First-principles data

[PBEsol] Pb₂SiGe₃ (P3m1): formation energy per atom = 0.26 eV/atom
[PBE] ScAl₃N₄ (Pm3̄m): electron effective mass = 0.40 m_0
[PBEsol] hexagonal Laves phase YOs₂: average volume per atom = 17.5 Å^3/atom
[PBEsol] MnPtNi6 (P4/mmm), +2% uniaxial strain along [110]: calculated VBM–CBM gap = 0.00 eV
[r2SCAN] GeSn2N4 (P21/m), +3% uniaxial strain along [001]: electron effective mass = 0.14 m_0
[PBE] HfP2S6 (Fdd2), -0.5% biaxial strain in the (001) plane: calculated E_g^dir = 2.352 eV
[AM05] AlCu (Pm3̄m), at 6 gigapascals: average volume per atom = 12.4 Å^3/atom; vs measured: AlCu (C2/m) at ambient pressure: volume = 14.03 Å³/atom (diffraction)
[MACE-MPA-0 (machine-learned potential)] Mn (Im3̄m) (remark: not the ground state): Hill-averaged shear modulus G_H = 77.23 GPa, modulus of elasticity (Hill average) = 189.3 GPa, stiffness matrix element C11 = 161.3 GPa, stiffness matrix element C12 = 91.64 GPa, stiffness matrix element C44 = 130.5 GPa; vs measured: Mn (I-43m): Young's modulus = 196.13 GPa (298 K); Mn (α, I-43m): shear modulus = 79.5 GPa
[PBEsol] Co2Ni3Si10 (Immm), -2% biaxial strain in the (001) plane: unit cell dimension a = 3.701 Å, length of lattice vector b = 5.229 Å, c-axis lattice parameter = 19.17 Å, D_calc = 5.145 g/cm^3, average nearest-neighbour interatomic distance = 2.271 Å, minimum first-shell coordination distance d_min of Ni = 2.273 Å
[PBE+D3(BJ)] Te-I, (0001) in-plane biaxial strain of +1.5%: out-of-plane strain normal to (0001) = -1.171 %
[mBJ] Rb₂CaH₄ (I4/mmm), -3% biaxial strain in (110), no Poisson relaxation: direction-averaged hole mass m_h (harmonic mean) = 2.683 m_0
[PBEsol] InGaCuO4 (R3m), -2% uniaxial strain along [0001]: DOS within ~0.2 eV of E_F = 0.240 states/eV per atom, spin polarization around the Fermi energy = -89.66 %, largest local magnetic moment (spin contribution) = 0.614 μ_B, energy relative to the unstrained structure = 1.647 meV/atom, uniaxial stress σ (positive in tension) = -2.812 GPa
[HSE06] ScAlO₃ (R3̄c): calculated E_g^dir = 5.782 eV
[PBEsol] Fe3Sn (P63/mmc): magnetization M = 1.64 Bohr magnetons per atom; vs measured: net moment = 1.7 μB/atom (at 2 K, by SQUID magnetometry, on a single crystal)
[MACE-MPA-0+D3(BJ) (machine-learned potential)] TiSiC₂ (P3m1): average volume per atom = 11.6 Å^3/atom
[rev-vdW-DF2] MgZnCl₄ (P4̄m2), uniaxial [110] strain of -1%: energy relative to the unstrained structure = 0.097 meV/atom, uniaxial stress σ (positive in tension) = -0.112 GPa